Cs$_2$CrS$_2$ [Ibam] by PET-OMat-S (machine-learned potential) -> K$_0$ 18 GPa
AuCu2AsSe4 [P-42m] by PET-OMat-S (machine-learned potential) -> K$_0$ 60 GPa
SiGe7 [P-43m] by GFN1-xTB (tight binding) -> K$_0$ 69 GPa
Zn$_3$Cd$_2$S$_4$Se [Cm] by PET-MAD-S 1.6 (machine-learned potential) -> K$_0$ 66 GPa
TiWGe [P-62m] by PBEsol -> K$_0$ 203 GPa
Fe$_3$Co$_3$NiPd$_2$ [P31m] by MACE-MPA-0 (machine-learned potential) -> K$_0$ 166 GPa
SiGe$_5$N$_8$ [R$\bar{3}$m] by PBE -> K$_0$ 224 GPa
ScGa2AlN4 [P2/m] by MACE-MPA-0 (machine-learned potential) -> K$_0$ 213 GPa
Mg$_4$SnSiO$_8$ [F$\bar{4}$3m] by PBEsol -> K$_0$ 160 GPa
BaCuGaP$_2$ [I$\bar{4}$m2] by PET-OMAD-S (machine-learned potential) -> K$_0$ 61 GPa
HfTiGeSi$_3$ [C2] by MACE-MPA-0 (machine-learned potential) -> K$_0$ 145 GPa
W$_3$GeSi$_5$ [Fmm2] by PET-OMat-S (machine-learned potential) -> K$_0$ 207 GPa
Nb7W [Im-3m] by PBEsol -> K$_0$ 198 GPa
half-Heusler YNiSb by r2SCAN+rVV10 -> K$_0$ 101 GPa
Fe3CoNi2 [Pmmm] by PET-OMat-S (machine-learned potential) -> K$_0$ 157 GPa
Cs$_2$PbGeBr$_6$ [I4/m] by PET-OMAD-S (machine-learned potential) -> K$_0$ 22 GPa
NaBiZr$_2$O$_6$ [C2/m] by MACE-MPA-0 (machine-learned potential) -> K$_0$ 55 GPa
diamond-cubic Ge [Fd$\bar{3}$m] by SevenNet-l3i5 (machine-learned potential) -> K$_0$ 60 GPa; vs measured: bulk modulus = 75 GPa (diamond, 300 K)
TaP [I41md] by PBEsol -> K$_0$ 220 GPa; vs measured: bulk modulus = 225 GPa (synchrotron XRD in a diamond anvil cell)
In$_2$Ga$_3$AlAsP$_5$ [P1] by GFN1-xTB (tight binding) -> K$_0$ 70 GPa
GaAlAsBi [R3m] by PET-OMat-S (machine-learned potential) -> K$_0$ 45 GPa
Cu3Au-type Ag$_3$Au by PET-OMAD-S (machine-learned potential) -> K$_0$ 123 GPa
SnZnSe2 [R3m] by PET-MAD-S 1.6+D3(BJ) (machine-learned potential) -> K$_0$ 30 GPa
Na$_2$AgSb [Cmcm] by PBE -> K$_0$ 25 GPa
CoSnO$_3$ [R32] by rigid-ion Morse (force field) -> K$_0$ 153 GPa
Ga$_7$As$_3$PSb$_3$ [P1] by PBE -> K$_0$ 52 GPa
InGa3AlBP6 [P1] by MACE-MPA-0 (machine-learned potential) -> K$_0$ 79 GPa
SrPbS$_2$O$_6$ [Pm] by PBE -> K$_0$ 51 GPa
Mg$_2$Zn$_2$TeSe$_3$ [R3m] by PBEsol -> K$_0$ 50 GPa
MgZn2Si3N6 [Cm] by PET-OMat-S+D3(BJ) (machine-learned potential) -> K$_0$ 167 GPa
CsRbSnCl6 [F-43m] by PBE -> K$_0$ 9 GPa
Sc$_3$InGa$_2$N$_6$ [Cm] by PBEsol -> K$_0$ 206 GPa